Simulation summary

According to PET-OMat-S (machine-learned potential), SrMgCu<sub>2</sub>Si<sub>2</sub> (space group No. 164) has a V/N of 18.5 Å³ per atom.

According to HSE06, BaCu<sub>3</sub>In (space group No. 107) (remark: without LO-TO splitting) has a highest phonon wavenumber at q = 0 (without LO–TO splitting) of 168 1/cm.

According to r²SCAN, AlSb (space group No. 194) (+2% (0001) biaxial strain, out-of-plane dimension fixed) has a density of states within about 0.2 eV of the Fermi energy of 0.345 states/eV per atom, a ⟨v<sub>F</sub>⟩ of 8.283 10⁵ m/s and a half-trace of the in-plane stress tensor (compression negative) of 2.517 GPa.

At the rMS-RPBEl level, TiIr (space group No. 65) shows a V/N of 14.8 Å³ per atom. As measured, TiIr (P4/mmm) has a volume of 15.21 Å³/atom (diffraction).

At the r²SCAN level, GaAlAs2 (space group P3m1) shows a lattice parameter a of 4.000 angstrom, a c of 6.589 angstrom, a crystallographic density D<sub>x</sub> of 4.485 g/cm3, a mean nearest-neighbour distance of 2.454 angstrom, a minimum first-shell distance around Al of 2.450 angstrom and a distance from Al to its farthest first-shell neighbor of 2.469 angstrom.

According to PBEsol, Ti<sub>2</sub>NiPd (space group No. 99) has a lowest zone-center optical phonon frequency (negative if imaginary) of 136.8 1/cm.

According to r²SCAN, MoPdZn<sub>2</sub> (space group No. 123) has a V/N of 14.3 Å³ per atom.

According to HSE06, TaTiCo4Al4 (space group Cmmm) has a calculated E<sub>gap</sub> of 0.00 eV.